DFT results

Task: estimate the MACE-MPA-0 (machine-learned potential) result for LaWO4 in Cmmm.
Answer: bulk modulus B0 148 GPa

Q: What does DFT-LDA give for Na1 Sb1 Se2 in R-3m (+1.5% equibiaxial strain in (11-20))?
A: The V/N is 24.9 Å3/atom.

In experiments on TaS2 (Fmm2), the volume is 35.06 Å³/atom (diffraction).
Q: What does optB88-vdW give for 4Hb-TaS2 in P6_3/mmc?
A: The V/N is 19.5 Å3/atom.

Q: What does WC give for YTiAl4 in F-43m (on the lattice of YScAl4)?
A: The near-Fermi-level density of states (DOS, window half-width ≈ 0.2 eV) is 0.514 states/eV per atom.

Measurements on BaNbO3 (Pm-3m) find a volume of 13.18 Å³/atom (diffraction).
Q: What does vdW-DF-cx give for cubic BaNbO3?
A: The V/N is 13.7 Å3/atom.

Task: estimate the PET-MAD-S 1.6+D3(BJ) (machine-learned potential) result for K1 Pb2 Rb1 S3 in Cm.
Answer: Γ-point frequency of the computational cell's topmost phonon branch 283.6 cm⁻¹

Q: What does PET-OMAD-S (machine-learned potential) give for Cs1 Ge1 I6 Sb1 in P312?
A: The lowest zone-center optical phonon frequency (negative if imaginary) is 19.49 cm⁻¹.

Task: estimate the r2SCAN0 result for As4 I1 K1 O6 in P6/mmm.
Answer: computed minimum direct band gap 5.182 eV

Task: estimate the r²SCAN result for Ba1 Ga1 K1 O3 in C2/m.
Answer: V/N 18.8 Å3/atom

Q: What does M11-L give for GaAl2P3 in Immm (on the lattice of GaAl2As3)?
A: The near-Fermi-level density of states (DOS, window half-width ≈ 0.2 eV) is 0.563 states/eV per atom.

Task: estimate the r2SCAN+D3(BJ)-ATM result for Br2 O2 Sr2 Zn1 in C2/m.
Answer: lowest zone-center optical phonon frequency (negative if imaginary) 64.66 cm⁻¹, ⟨ε∞⟩ 3.528 and zero-frequency electronic refractive index (directional average) 1.878

Task: estimate the optB88-vdW result for B4 V1 Zr2 in Immm.
Answer: near-Fermi-level density of states (DOS, window half-width ≈ 0.2 eV) 0.452 states/eV per atom